Calculated properties

Ag1 Cu1 Se1 [Pnma] by r²SCAN+rVV10 => magnetic moment 0.00 μB/atom
Cs1 Mn1 Te3 Y1 [Cmcm] by r²SCAN+rVV10 => magnetic moment 0.00 μB/atom
AlVO4 [P21/c] by r2SCAN => magnetic moment 0.00 μB/atom
Cu1 F4 K1 [C2/m] by r2SCAN => magnetic moment 0.33 μB/atom
KLuMn2Te4 [Cm] by r2SCAN => magnetic moment 0.00 μB/atom
KCuO [I4/mmm] by r2SCAN => magnetic moment 0.00 μB/atom
K1 Pb1 Sb1 [P6_3mc] by HSE06 => magnetic moment 0.00 μB/atom
BaTb2O4 [Pnma] by r²SCAN+rVV10 (remark: 4f moments left out) => magnetic moment 0.00 μB/atom
Be3 F11 Tl5 [P3m1] by r²SCAN+rVV10 => magnetic moment 0.00 μB/atom
Li2RhF6 [P42/mnm] by r2SCAN (remark: the magnetic order is undecided) => magnetic moment 0.11 μB/atom
Ba1 Nb1 S3 [Pma2] by r2SCAN => magnetic moment 0.06 μB/atom
H1 O4 Rb1 S1 [P1] by rev-vdW-DF2 => magnetic moment 0.00 μB/atom
C1 Cr1 Rh6 Sn1 [F-43m] by PBE => magnetic moment 0.25 μB/atom
cubic RbGeCl3 by r²SCAN+rVV10 => magnetic moment 0.00 μB/atom
Mn3 N8 P3 [R-3m] by PBE => magnetic moment 0.43 μB/atom
Be3 Cr2 F12 [R-3] by r²SCAN+U+rVV10 => magnetic moment 0.18 μB/atom
Co1 Cu1 F6 [Pnn2] by r2SCAN => magnetic moment 0.00 μB/atom
MnCoB2 [Pmc21] by r2SCAN => magnetic moment 0.58 μB/atom; vs measured: Co0.5Mn0.5B (alloy, Pnma): saturation moment per atom = 0.4245 μB (VSM)
La2Ni8Zn9 [R-3m] by r2SCAN => magnetic moment 0.00 μB/atom
As3 Cs1 F10 [Cm] by r2SCAN => magnetic moment 0.00 μB/atom
C1 Cl1 La2 [R-3m] by PBE => magnetic moment 0.00 μB/atom
Be1 Hf1 N2 [P6_3mc] by r2SCAN => magnetic moment 0.00 μB/atom
Fe2 N3 Re1 [P-6m2] by r2SCAN => magnetic moment 0.00 μB/atom
wurtzite LiF [P6_3mc] by HSE06 => magnetic moment 0.00 μB/atom